Simulation summary

| Crystal | Symmetry | System | expt. | Functional | Remark | Result |
|---|---|---|---|---|---|---|
| In2GaAlSb2As2 | Cm | -1.6% uniaxial strain along [001] | - | r²SCAN | - | calculated band gap Eg 0.42 eV |
| CrRuFeAl | F-43m, No. 216 | - | - | r²SCAN | doubtful: two programs disagree under PBEsol | imaginary refractive index (589 nm) 4.123; imaginary refractive index (193 nm) 2.093 |
| CsBe₄As₃ | P4/mmm, No. 123 | -1.5% uniaxial deformation along [001] | - | PET-MAD-S 1.6 (machine-learned potential) | - | volume per atom 18.5 Å³/atom |
| HgWO₄ (mercury(II) tungstate) | C2/c, No. 15 | - | - | r2SCAN0 | - | calculated band gap Eg 4.60 eV |
| CaHfPb2O6 | F-43m | - | - | mBJ | - | median photon energy of the optical transitions 7.329 eV |
| Zr (zirconium) | Fm-3m, No. 225 | - | Zr (Im-3m): volume = 23.72 Å³/atom (diffraction) | r²SCAN | - | volume per atom 23.3 Å³/atom |
| RbMg₄Sb₃ | P4/mmm, No. 123 | - | - | r2SCAN+D4 | - | reciprocal of the direction-averaged inverse hole effective mass 0.555 m0 |
| MgPbSSe | P-6m2, No. 187 | +1.6% biaxial strain parallel to (0001), zero out-of-plane strain | - | GGA-PBEsol | doubtful | average ε∞ 10.49; static refractive index n(0) averaged over directions 3.238 |
| Y3Ni2AgAl3 | P-62m | - | - | SevenNet-0 (machine-learned potential) | - | elastic modulus C44 27.83 GPa; polycrystalline Poisson's ratio ν (Hill average) 0.395; speed of sound (longitudinal, polycrystalline) 4.398 km s⁻¹; S-wave velocity of the polycrystalline material 1.829 km s⁻¹; Debye temperature ΘD from the average sound velocity 229.9 K |
| PdAuIn₃ | P2/m, No. 10 | - | - | MACE-MPA-0 (machine-learned potential) | - | volume per atom 21.9 Å³/atom |
| SiCl3 | R-3 | -2.4% biaxial strain in the (0001) plane | - | HSE06+D3 | - | (0001) out-of-plane strain 0.440 % |
| ScZnBi | I4/mmm, No. 139 | - | - | r²SCAN | - | crystal density 7.567 g/cm3; ⟨dNN⟩ 2.868 Å; lattice constant a 4.538 Å; lattice parameter c 13.61 Å; average nearest-neighbor distance at the 12-coordinate Sc site 3.082 Å |
| Nb2V2Pt | Pm | Pm order with 52% unlike pairs | - | GGA-PBEsol | - | volume per atom 15.1 Å³/atom |
| TaZrInAl | P4mm, No. 99 | - | - | HSE | doubtful | N(E) within ~0.2 eV of EF 0.382 states/eV per atom; mean Fermi velocity ⟨vF⟩ 5.129 10⁵ m/s |
| BaSrCrSnO₆ | F-43m, No. 216 | +1.5% equibiaxial strain in (001) | - | GGA-PBEsol | - | net magnetic moment μ 0.20 μB/atom |
| Cs₂KYBr₆ | P4/mmm, No. 123 | P4/mmm atomic arrangement with 33% mixed pairs | - | HSE | - | relative energy E_rel (reference: Fm-3m ordering) 100.6 meV per atom |